DFT results

We ran hybrid DFT (HSE06) on KAu3Se2 (P-3m1) and found that its calculated least direct gap is 2.28 eV. We ran r2SCAN+U on CoPa2O6 (Immm) and found that its magnetic moment is 0.00 μB per atom. When U3TiSb5 (P63/mcm) is calculated with r2SCAN+rVV10, the energy given off in reacting with ice is 2.11 eV per molecule. When CaMn6SiO12 (I41/acd) is calculated with r2SCAN+U, the calculated least direct gap is 0.91 eV. We ran hybrid DFT (HSE06) on KAuSe2 (P4/mbm) and found that its calculated band gap is 1.66 eV. When Li2BeH4 (P21/c) is measured, the volume is 8.76 Å³/atom (293 K, diffraction). When Li2BeH4 (Fd-3m) is calculated with DFT (PBE), the volume is 7.4 Å³ per atom. When KZnN (P63/mmc) is calculated with DFT (r2SCAN), the volume is 16.4 Å³ per atom. When KMnNi3As3 (Cmcm) is calculated with r2SCAN+rVV10, the density is 6.20 g/cm³, the cohesive energy is 3.85 eV/atom and the states at Fermi level is 0.48 per eV per atom. Experimentally, MnO (Fm-3m) has a density of 5.37 g/cm³ (296 K). When MnO (P321) is calculated with r2SCAN+U, the density is 4.48 g/cm³ and the energy above competing phases is 246 meV/atom. When Na2ZrS3 (C2/m) is calculated with DFT (r2SCAN), the energy to give off solid S is 2.77 eV per S atom and the mass that the first step gives off as S is 13.7 %. We ran DFT (r2SCAN) on RaPbBr4 (R-3m) and found that its formation energy is -1.75 eV per atom. We ran DFT (r2SCAN) on V2SiP (Pmn21) and found that its formation energy is -0.56 eV per atom.